Task: estimate the MACE-MPA-0 (machine-learned potential) result for MnCo5Sb (P4/mmm).
Answer: volume 13 Å³/atom

Task: estimate the HSE03+SOC result for Hf2TaN3 (Immm).
Answer: volume 11 Å³/atom

Task: estimate the HSE06 result for Ga4N3As (P3m1).
Answer: volume 14 Å³/atom

Task: estimate the HSE06 result for Y3CoNi2 (P4/mmm).
Answer: volume 20 Å³/atom

Task: estimate the MACE-MPA-0 (machine-learned potential) result for AuGaO2 (R-3m) (pressurized to 5 GPa).
Answer: volume 12 Å³/atom

Q: What does r²SCAN+rVV10 give for Zr4Fe2Ni2Bi3Sb (C2)?
A: The volume is 19 Å³/atom.

Task: estimate the AM05 result for CaPd2Zn2 (I4/mmm).
Answer: volume 18 Å³/atom

When Ti2Ni (Fd-3m) is measured, the volume is 14.94 Å³/atom (diffraction).
Task: estimate the HSE06 result for Ti2Ni (I4/mmm).
Answer: volume 14 Å³/atom

Task: estimate the r2SCAN result for B2 IrAl (Pm-3m) (+0.75% biaxial strain parallel to (110)).
Answer: volume 14 Å³/atom

Task: estimate the HSE06 result for Ni2CuZn (C2/m) (remark: doubtful).
Answer: volume 12 Å³/atom

Task: estimate the r2SCAN result for dihafnium silicide (I4/mcm).
Answer: volume 19 Å³/atom

Task: estimate the r²SCAN+D3(BJ) result for ZrOHI (R-3m).
Answer: volume 16 Å³/atom

Q: What does PET-OMat-S (machine-learned potential) give for Ir4P4Te3S (R3)?
A: The volume is 18 Å³/atom.

Q: What does PBEsol give for SrZnSi (I41md)?
A: The volume is 23 Å³/atom.

Task: estimate the PET-OMAD-S (machine-learned potential) result for Si5Ge (P3m1).
Answer: volume 20 Å³/atom

Q: What does PET-OMat-S (machine-learned potential) give for Ga2SSe2 (Imm2) (-1% biaxial strain in the (001) plane)?
A: The volume is 25 Å³/atom.

Task: estimate the r2SCAN result for BaCuBSe3 (C2/m) (pressurized to 4 GPa).
Answer: volume 22 Å³/atom

Task: estimate the PBEsol result for VReSb4 (Cm).
Answer: volume 20 Å³/atom

Experimentally, PbTe (Fm-3m) has a volume of 33.90 Å³/atom (diffraction).
Q: What does GFN1-xTB (tight binding) give for rock-salt PbTe (Fm-3m)?
A: The volume is 30 Å³/atom.

Q: What does PBEsol give for NaAgF6 (R-3m) (pressurized to 1.5 GPa)?
A: The volume is 13 Å³/atom.

As measured, unstrained PdSi (Pnma) has a volume of 14.51 Å³/atom (diffraction).
Q: What does PET-OMat-S (machine-learned potential) give for orthorhombic palladium monosilicide (under uniaxial strain of -2.4% in the [001] direction)?
A: The volume is 15 Å³/atom.

Task: estimate the rVV10 result for Pt4S2Se5Te (P3m1) (+1% biaxial strain in the (0001) plane).
Answer: volume 22 Å³/atom

Task: estimate the PBEsol result for MoWGe4 (Cmmm).
Answer: volume 15 Å³/atom

Q: What does TM give for Na2MgZnB2N4 (C222)?
A: The volume is 14 Å³/atom.

Q: What does PBEsol give for V2Pd2C (R-3m)?
A: The volume is 12 Å³/atom.

Q: What does GAM give for HgZn8 (I4/mmm)?
A: The volume is 17 Å³/atom.

Task: estimate the HSE06 result for YZr2N3 (P-3m1).
Answer: volume 13 Å³/atom

In the lab, PbO2 (P42/mnm) shows a volume of 13.88 Å³/atom (diffraction).
Task: estimate the HSE06 result for lead(IV) oxide (Pnma).
Answer: volume 13 Å³/atom

Task: estimate the HSE06 result for Sr2BaBN3 (P4/mmm).
Answer: volume 19 Å³/atom

Q: What does vdW-DF-cx give for MgPtPd2 (P4/mmm) (-2% biaxial strain parallel to (001))?
A: The volume is 15 Å³/atom.

Task: estimate the AM05 result for AlPt2Si2 (C2/m).
Answer: volume 16 Å³/atom

Q: What does SevenNet-l3i5 (machine-learned potential) give for YZnSi (I41md)?
A: The volume is 20 Å³/atom.